First-principles data

When tetragonal AcZn2PN4 (I-42m) (under biaxial strain of +1.5% in the (100) plane) is calculated with hybrid DFT (HSE06), the calculated minimum vertical band gap is 2.993 eV.
When YNi2Si2 (I4/mmm) (+2% biaxial strain in the (110) plane) is calculated with DFT-LDA, the density of states N(E) averaged over approximately E_F ± 0.2 eV is 0.661 states/eV per atom, the E_strained − E_unstrained is 9.001 meV per atom and the average in-plane stress (tensile positive) is 4.847 GPa.
When η-Mn3N2 (I4/mmm) (-2.4% uniaxial strain along [001]) is calculated with MS-B86bl, the density of states N(E) averaged over approximately E_F ± 0.4 eV is 0.431 states/eV per atom, the maximum local spin moment is 3.414 Bohr magnetons, the E_strained − E_unstrained is 8.239 meV per atom and the uniaxial stress σ (positive in tension) is -7.705 GPa. Measurements on unstrained Mn3N2 (I4/mmm) find an ordered moment of 3.4 μB (for Mn, 11 K, neutron powder diffraction).
We ran AM05 on trigonal FeCo4Pd (P3m1) (lattice fixed to that of FeCo4Ni) and found that its total magnetic moment per atom is 1.51 μ_B/atom.
When rhombohedral InAl6P6As (R3m) is calculated with DFT (r2SCAN), the lowest ω_opt(Γ) (< 0 if imaginary) is 43.98 cm-1.
When SrAu3Ga2 (P6/mmm) is calculated with hybrid DFT (HSE06), the volume per atom is 20.8 Å³ per atom.
When tetragonal Ga2AlNP2 (I-4m2) (ε_[001] = -3%, uniaxial) is calculated with MS-PBEl, the volume per atom is 17.1 Å³ per atom.
When orthorhombic YAlGe (Cmcm) is calculated with DFT (r2SCAN), the density of states N(E) averaged over approximately E_F ± 0.2 eV is 0.242 states/eV per atom, the Drude ħω_p (rms average over x, y and z) is 3.529 eV and the direction-averaged ρλ is 26.06 10⁻¹⁶ Ω m².